Calculated properties

[PBEsol] TaP in P-6m2, hexagonal: formation energy from the elements = -1.0 eV atom⁻¹
[PBE] B2AlP2As in P3m1, trigonal, (11-20) face, film thickness 3.5 Å: EA = 4.1 eV
[PET-MAD-S 1.6 (machine-learned potential)] Al2CuRh in P4/mmm, tetragonal, neutral Al vacancy defect (VAl), supercell size: 32 atoms, reference: pure elements: E_form = 1.7 eV
[PBE] NbSi2 in P3_212, trigonal, neutral N interstitial (N_i), cell size N_atoms = 27: maximum atomic displacement in the host lattice = 0.330 angstrom
[rev-vdW-DF2] CdI2-type MgCl2, two-dimensional crystal, 2-layer: effective mass of electrons = 0.38 m_e
[LDA] ordered PbS0.5Se0.5 in C2/m, monoclinic, (010) face, film thickness 10.5 Å: surface energy σ = 0.6 J/m²
[r²SCAN] fluorite-type PtAl2 in Fm-3m, (110) surface, 6.3 Å film: average nearest-neighbour interatomic distance = 2.502 angstrom, film thickness t from the outermost nuclear positions = 4.007 angstrom, shortest interatomic distance = 2.490 angstrom
[PET-OMAD-S (machine-learned potential)] ordered Si0.5Sn0.5 in P3m1, trigonal, Ge substituting for Si (GeSi) (next to 4 Si), 1 in every 12 substituted: substitution energy = -0.1 eV
[LDA] In2SeS, neutral S vacancy in a sheet, 36-atom cell, from the pure elements: E_form = 2.6 eV
[LDA] PbCsBr3 in I4/mcm, tetragonal, (100) face, film thickness 8.3 Å (remark: doubtful: it includes the strain energy of another functional's geometry): surface energy σ = 0.2 J/m²
[PBEsol] rutile-type ZrO2 in P4_2/mnm, tetragonal: calculated lowest direct bandgap = 3.608 eV [experiment: ZrO2 (monoclinic, P21/c): smallest direct gap = 5.3 eV (electron energy loss spectroscopy)]
[PBE] TiSi2, (010) film, about 8 Å thick, with Ge for the outermost Si: D(E) averaged from about 0.2 eV below to about 0.2 eV above E_F = 0.561 states/eV per atom
[PBE] GeSb in P63/mmc: D(E) averaged from about 0.4 eV below to about 0.4 eV above E_F = 0.484 states/eV per atom
[PBEsol] ordered Ge0.5Si2.5N4 in Pm, monoclinic: mean bond length at the Si site for 4-fold coordination = 1.744 angstrom
[mBJ] ZrAl2O5 in Cmcm, orthorhombic: hole effective mass (harmonic mean over directions) = 1.465 m_e
[HSE06] CrMo3N4 in P-6m2, hexagonal, Mn substituting for Cr (MnCr), 1 in every 4 substituted (remark: doubtful): net spin magnetisation per cell = 5.973 Bohr magnetons
[HSE06] B2NP in R3m, rhombohedral, (11-20) face, film thickness 7.3 Å: EA = 4.4 eV
[PBEsol] GeSi3 in Pmn21, (110) surface, 10.4 Å film, hydrogen-capped: surface energy γ relative to the bulk crystal and gas-phase H2 = 0.283 J/m²
[r²SCAN] CuTi2 in I4/mmm, tetragonal, (001) face, film thickness 5.3 Å: vacuum work function = 3.9 eV
[PBEsol] Ca3H2I4 in I4/mmm, tetragonal, (100) face, film thickness 4.5 Å: ionization potential (IP) = 6.2 eV
[PBE] GeSe, neutral Se vacancy in a sheet, 36-atom cell, Se-rich: E_form = 2.1 eV
[PBEsol] MoN in P6_3/mmc, hexagonal, Mn substituting for Mo (MnMo) (site 1 of 2), Mn doping level: 25%: lattice parameter a = 2.811 angstrom, c = 11.04 angstrom, average of the 6 shortest interatomic distances from the doping site = 2.075 angstrom, volumetric strain based on volume per atom = -3.870 %
[LDA] NaH6TeO6F in R3, rhombohedral, neutral H vacancy defect (VH) (site 1 of 2), cell size N_atoms = 30 (remark: doubtful): calculated widest band gap in the vicinity of the Fermi level = 2.849 eV
[WC] AlBAs2, (11-20)-cut slab, approx. thickness: 9 Å, orientation: {110} (parent cubic basis), substitution: Sb for outermost As: EA = 4.4 eV
[PBE] SnSi2Ge3 in P3m1, trigonal, (11-20) face, H-capped slab of thickness 8.1 Å: calculated E_gap = 1.3 eV
[PET-OMat-S (machine-learned potential)] NiPtSi2 in Pmn2_1, orthorhombic: average volume per atom = 14 Å³ per atom
[PBEsol] Zn2HfO4 in Fd-3m (remark: doubtful): hole effective mass (harmonic mean over directions) = 1.654 m_e
[PBE+D3(BJ)] ordered Ga0.5Al0.5P0.5Sb0.5 in P3m1, trigonal, (11-20) face, film thickness 6.1 Å (remark: doubtful: it includes the strain energy of another functional's geometry): surface energy σ = 0.7 J/m²
[PBEsol] Nb5TaN6 in P-62m, hexagonal: D(E) averaged from about 0.4 eV below to about 0.4 eV above E_F = 0.202 states/eV per atom
[PBE] GeSiN2O in Cc, monoclinic, (010) face, film thickness 8.5 Å: average nearest-neighbour interatomic distance = 1.694 angstrom, film thickness t from the outermost nuclear positions = 7.191 angstrom, shortest interatomic distance = 1.623 angstrom
[MACE-MPA-0+D3(BJ) (machine-learned potential)] ordered Ge0.5Si0.5O2 in Pmn2_1, orthorhombic: formation energy from the elements = -2.4 eV atom⁻¹
[PBE] rock salt KCl, (001) face, film thickness 6.2 Å: ionization potential (IP) = 6.2 eV [experiment: KCl (Fm-3m): ionisation energy = 8.6 eV (slow-electron absorption)]